When PuBi₂ (space group No. 63) is calculated with r2SCAN+rVV10, the energy of formation is -0.56 eV per atom. Experiment gives PuBi2 (phase not stated) a formation enthalpy of -126 kJ/mol (298 K).

When Y₃AlO₆ (space group No. 58) is calculated with DFT (r2SCAN), the energy of formation is -3.63 eV per atom.

We ran DFT (r2SCAN) on lanthanum silver oxysulfide (space group No. 129) and found that its energy of formation is -2.23 eV per atom.

We ran r2SCAN+U on Ruddlesden–Popper Ca₃Mn₂O₇ (space group No. 36) and found that its energy of formation is -2.68 eV per atom.

When MgPd₂Si (space group No. 63) is calculated with r2SCAN+rVV10, the energy of formation is -0.68 eV per atom.

When SrCu₂Ga (space group No. 225) is calculated with DFT (r2SCAN), the energy of formation is 0.09 eV per atom.

When Si₂Se (space group No. 59) is calculated with HSE06+D3, the energy of formation is -0.10 eV per atom.

When Na2SeO4 (space group Fddd) is calculated with hybrid DFT (HSE06), the energy of formation is -1.39 eV per atom. Experimentally, it has a formation enthalpy of -1066 kJ/mol (powder).